| Compound | Space group | System | Theory | Volume [Å³ per atom] | experimental value |
|---|---|---|---|---|---|
| Ce₂RuZn₄ | P4/nmm, no. 129 | - | DFT-PBE | 19.2 | - |
| CsGa₂GdPt₄ | P6̄m2, no. 187 | - | DFT-r2SCAN | 23.0 | - |
| F₆HfSr | Fm3̄m, no. 225 | - | DFT-HSE06 | 21.7 | F6HfSr (P21/c): volume = 15.94 Å³/atom (293 K, diffraction) |
| Mn2MoBr7 | P2/c | - | r2SCAN+U+rVV10 | 32.4 | - |
| AsBa₆HPb₂ | Fm3̄m, no. 225 | - | r2SCAN+rVV10 | 39.6 | - |
| CrO₆Sc₃ | R3̄, no. 148 | - | DFT-r2SCAN | 11.3 | - |
| C₃N₃NbTl | P3̄m1, no. 164 | - | DFT-r2SCAN | 18.3 | - |
| CNb | P6₃/mmc, no. 194 | - | DFT-r2SCAN | 11.5 | CNb (Fm-3m): volume = 11.16 Å³/atom (diffraction) |
| Os₅Ta₃ | I4/mmm, no. 139 | - | DFT-PBE | 15.7 | - |
| BrIPt | P2₁/c, no. 14 | - | r2SCAN+D4 | 30.2 | - |
| Mo₈U | R3̄, no. 148 | - | DFT-PBE | 16.1 | - |
| C₂KN₂NiTl | P4/mmm, no. 123 | - | DFT-r2SCAN | 18.3 | - |
| CsPb2F5 | P-3m1 | - | DFT-HSE06 | 21.0 | - |
| Cl₅Sb | P6₃/mmc, no. 194 | - | optB86b-vdW | 31.1 | volume = 32.43 Å³/atom (diffraction) |
| Tl2MoO4 | C2 | - | DFT-r2SCAN | 19.5 | Tl2MoO4 (P-3m1): volume = 19.68 Å³/atom (350 K, diffraction) |
| BaKSb | P6₃/mmc, no. 194 | - | r2SCAN+rVV10 | 38.2 | - |
| AsCl₄Cs | P1̄, no. 2 | - | r2SCAN+rVV10 | 30.4 | - |
| Ta₅W₃ | P4/mmm, no. 123 | - | DFT-r2SCAN | 17.1 | - |
| Fe₅O₁₀Ti₂ | P1, no. 1 | - | r2SCAN+U | 10.6 | - |
| CaNiF5 | C2/c | - | DFT-PBE | 14.2 | - |
| GeF4 | I-43m | - | rev-vdW-DF2 | 16.6 | volume = 16.50 Å³/atom (diffraction) |
| Ge₂MgPt | Cmcm, no. 63 | spin-restricted | DFT-r2SCAN | 17.5 | - |
| GaGeMn₂Ni₄ | P4/mmm, no. 123 | - | DFT-r2SCAN | 12.0 | - |
| C15b MgNi₄Y | - | - | DFT-PBE | 14.3 | - |
| CuGeTi | Pnma, no. 62 | - | DFT-r2SCAN | 14.4 | - |
| K6BiH2Br | Pmn21 | - | r2SCAN+rVV10 | 30.9 | - |
| MnNiO₆Te | P312, no. 149 | - | r2SCAN+U | 10.5 | - |
| Lu2RuZn | Fm-3m | - | DFT-PBE | 19.7 | - |
| orthorhombic CoP | - | - | DFT-r2SCAN | 11.3 | volume = 11.66 Å³/atom (diffraction) |
| AlCrSe₃ | Pnma, no. 62 | - | DFT-PBE | 24.3 | - |
| KPt2Bi | P63/mmc | - | DFT-r2SCAN | 28.5 | - |
| F₂H₆OSi | R3, no. 146 | - | r2SCAN+D3 | 9.3 | - |